{"compound": "KGdTe2", "space_group": "R-3m", "system": "+1% uniaxial strain along [1-100]", "observed": "unstrained KGdTe2 (R-3m): c = 24.433 Å (single crystal, single-crystal X-ray diffraction)", "method": "PBEsol", "lattice constant c [Å]": 24.19, "density [g/cm³]": 5.352, "mean distance to the nearest neighbour [Å]": 3.189, "shortest distance from Te to its first shell of neighbours [Å]": 3.093, "longest distance from Te to its first shell of neighbours [Å]": 3.484, "mean transverse strain [%]": -0.278}
{"compound": "C5H10N2O6", "space_group": "P21", "system": "at 2 GPa", "observed": "C5H10N2O6 (P21) at ambient pressure: volume = 9.01 Å³/atom (80 K, diffraction)", "method": "rVV10", "volume [Å³ per atom]": 8.0}
{"compound": "rhombohedral Hf3In2", "space_group": "R-3m", "system": "at p = 0.5 GPa", "method": "LDA", "computed band gap [eV]": 0.00}
{"compound": "Mo3Al", "space_group": "Fm-3m", "system": "on the lattice of Fe3Al", "method": "r2SCAN", "density of states within about 0.2 eV of the Fermi level [states/eV per atom]": 0.537, "mean Fermi velocity [10⁵ m/s]": 6.195}
{"compound": "cubic MgHfPd2", "space_group": "Fm-3m", "method": "r2SCAN", "energy of formation [eV per atom]": -0.71}
{"compound": "monoclinic Ca8Te3SeH8", "space_group": "C2/m", "method": "PBEsol", "computed smallest direct gap [eV]": 1.256}
{"compound": "Ru4Pd5", "space_group": "I4/mmm", "method": "PBEsol", "density of states within about 0.2 eV of the Fermi level [states/eV per atom]": 1.369, "shear modulus (Hill average) [GPa]": 118.5, "Young's modulus (Hill average) [GPa]": 307.3, "elastic constant C11 [GPa]": 402.2, "elastic constant C12 [GPa]": 146.6, "elastic constant C13 [GPa]": 196.1}
{"compound": "monoclinic ScInO3", "space_group": "P2/m", "method": "GAM", "volume [Å³ per atom]": 20.5}
{"compound": "cubic HfRu3C", "space_group": "Pm-3m", "system": "biaxially strained by +1.6% in the (110) plane", "method": "PBEsol", "density of states within about 0.2 eV of the Fermi level [states/eV per atom]": 0.294, "energy relative to the unstrained cell [meV/atom]": 11.60, "mean in-plane stress, positive in tension [GPa]": 8.763}
{"compound": "Hf4Fe3Rh", "space_group": "Pmmm", "method": "LDA", "remark": "doubtful: it includes the strain energy of another functional's geometry", "energy of formation [eV per atom]": -0.53}
{"compound": "hexagonal CaInSn", "space_group": "P63/mmc", "method": "SevenNet-0 (machine-learned potential)", "remark": "without LO-TO splitting", "top optical phonon [cm⁻¹]": 122}
{"compound": "orthorhombic Sc4CSeS2", "space_group": "Fmmm", "method": "PBEsol", "density of states within about 0.4 eV of the Fermi level [states/eV per atom]": 0.350}
{"compound": "rhombohedral C3I3As3", "space_group": "R-3c", "system": "at p = 3 GPa", "method": "r2SCAN+D3(BJ)", "computed band gap [eV]": 1.20}
{"compound": "LaCoIn6", "space_group": "P4/mmm", "method": "BEEF-vdW", "bulk modulus [GPa]": 52}
{"compound": "tetragonal BaLu2PdO5", "space_group": "P4/mbm", "method": "HSE06", "density [g/cm³]": 9.262, "mean distance to the nearest neighbour [Å]": 2.179, "lattice constant a [Å]": 6.438, "lattice constant c [Å]": 5.828, "mean distance from the Lu site to its 8 nearest neighbours [Å]": 2.377}
{"compound": "orthorhombic Ti2NbN3", "space_group": "Immm", "system": "biaxially strained by -2% in the (010) plane", "method": "PET-MAD-S 1.6 (machine-learned potential)", "volume [Å³ per atom]": 9.6}